Within PET-OMat-S (machine-learned potential), pyrochlore Lu$_2$Ti$_2$O$_7$ (Fd$\bar{3}$m) ((001) plane strained biaxially by +0.5%) is found to have an energy difference ΔE with respect to the unstrained lattice of 0.697 meV atom⁻¹ and a mean in-plane normal stress in the tension-positive convention of 1.934 GPa.
Within DD-RSH-CAM+SOC, Ga2SeS (R3m) (-0.5% uniaxial strain along [1-100]) is found to have a calculated band gap of 2.3 eV.
tetragonal Mg$_3$Cu$_2$In (P4/mmm) ((001) plane strained biaxially by -0.75%) was studied in DFT-HSE06, where its volume per atom equals 18 A^3/atom.
α-V$_2$O$_5$ (Pmmn) was studied in PBEsol0, where its calculated minimum direct band gap equals 4.468 eV. Experiment gives it a smallest direct gap of 2.3 eV (powder, diffuse reflectance).
tetragonal Cu$_2$HgTiS$_4$ (I$\bar{4}$2m) was studied in DFT-PBEsol, where its volume per atom equals 20 A^3/atom.
Within DFT-PBEsol, hexagonal TaTiB$_4$ (P6/mmm) is found to have a bulk resistivity at room temperature of 5 μΩ·cm.
Within r²SCAN+rVV10, trigonal GeBi$_4$Te$_7$ (P$\bar{3}$m1) ((0001) biaxial strain, ε$_∥$ = -3%, ε$_⊥$ = 0) (remark: without LO-TO splitting) is found to have a top zone-centre optical mode of 165 cm^-1.
Within WC, cubic V$_6$PtCd (Pm$\bar{3}$) (at the lattice parameters of V$_6$PtIn) is found to have a density of states N(E) averaged over approximately E$_F$ ± 0.2 eV of 1.436 states/eV per atom.
monoclinic TiSi$_3$C$_4$ (Cm) was studied in r²SCAN+D3(BJ)-ATM, where its calculated band gap equals 1.7 eV.
rhombohedral CsBaN$_3$O$_6$ (R3) was studied in DFT-r2SCAN, where its electron band mass equals 5.85 m_e.
NaRhO2 (Fd-3m) was studied in DFT-r2SCAN, where its E$_{form}$ equals -1.4 eV/atom.
Within DFT-r2SCAN, rhombohedral Ta$_4$W (R$\bar{3}$m) is found to have a volume per atom of 18 A^3/atom.
tetragonal Hf$_2$NiAu (P4mm) was studied in DFT-PBEsol, where its volume per atom equals 17 A^3/atom.
tetragonal ordered Mg$_{0.8}$Hg$_{0.2}$O (I4/m) was studied in DFT-r2SCAN, where its lowest q = 0 optical phonon frequency ν$_{opt}$ (minus sign if imaginary) equals 100.5 cm^-1, its mean κ$_{lat}$ (T = 300 K) equals 3.650 W m-1 K-1, its in-plane (⊥ c) lattice thermal conductivity at room temperature equals 3.852 W m-1 K-1, its c-axis lattice thermal conductivity at room temperature equals 3.245 W m-1 K-1 and its mean phonon thermal conductivity κ$_{ph}$ at room temperature, excluding phonon-isotope scattering equals 3.678 W m-1 K-1.
Within MACE-MPA-0 (machine-learned potential), monoclinic TiSi$_2$ (P2$_1$/m) is found to have a maximum phonon frequency at Γ (simulation cell) of 394.6 cm^-1.
Within DFT-r2SCAN, zinc-blende InP (F$\bar{4}$3m) ((110) plane strained biaxially by -2.25%) is found to have a lowest q = 0 optical phonon frequency ν$_{opt}$ (minus sign if imaginary) of 303.5 cm^-1, a mean κ$_{lat}$ (T = 300 K) of 70.31 W m-1 K-1 and a mean phonon thermal conductivity κ$_{ph}$ at room temperature, excluding phonon-isotope scattering of 71.08 W m-1 K-1. As measured, unstrained InP (zincblende, F-43m) has a thermal conductivity of 70 W/(m K) (300 K).
Within DFT-r2SCAN, rhombohedral Cd$_2$Zn$_3$S$_2$Se$_3$ (R3m) ((11$\bar{2}$0) plane strained biaxially by -1%) is found to have a volume per atom of 23 A^3/atom.
Within PET-OMAD-S (machine-learned potential), tetragonal Ti$_2$IrRhSb$_2$ (P$\bar{4}$m2) is found to have a G$_{VRH}$ of 46.81 GPa, a Hill-averaged Young's modulus of 126.3 GPa, a maximum phonon frequency at Γ (simulation cell) of 271.4 cm^-1, an alloy formation enthalpy from the F$\bar{4}$3m parent compounds TiRhSb and TiIrSb of -0.738 meV atom⁻¹, a Poisson's ratio from the Hill-averaged bulk and shear moduli of 0.349 and an isotropic aggregate V$_P$ of 4.659 km s⁻¹.
Within rSCAN, cubic Ba$_2$AuAs (Fm$\bar{3}$m) (remark: doubtful: it includes the strain energy of another functional's geometry) is found to have an E$_{form}$ of -1.1 eV/atom.
orthorhombic TaNbTi (Imma) (at the lattice parameters of TaNbMn) was studied in DFT-HSE06 (remark: doubtful: it relaxed to a cell whose proportions differ from the given one's by over 8%), where its calculated band gap equals 0.0 eV.
Within DFT-PBEsol, In2BP3 (I-4m2) (-1.5% biaxial strain in the (001) plane, other dimensions held) (remark: doubtful: the gap is so narrow that the bands may be crossed or inverted) is found to have a calculated band gap of 0.1 eV.
tetragonal Ta$_2$TiC$_3$ (I4/mmm) was studied in PET-OMAD-S (machine-learned potential), where its C$_{44}$ equals 129.2 GPa, its Poisson's ratio from the Hill-averaged bulk and shear moduli equals 0.256, its isotropic aggregate V$_P$ equals 6.678 km s⁻¹, its polycrystalline shear wave velocity equals 3.825 km s⁻¹ and its elastic Debye temperature θ$_D$ equals 575.5 K.
Within evGW@r²SCAN, monoclinic KRbLaYS$_4$ (P2/m) is found to have a calculated band gap of 4.4 eV.
tetragonal ZnZr$_3$Ti$_2$ (P4/mmm) was studied in DFT-PBEsol (remark: doubtful), where its phonon-limited in-plane resistivity ρ$_{ab}$ at room temperature equals 84.05 μΩ·cm, its c-axis electron-phonon resistivity at room temperature equals 175.0 μΩ·cm, its electron-phonon mass enhancement parameter λ equals 1.477 and its electron mean free path λ (300 K) equals 1.238 nm.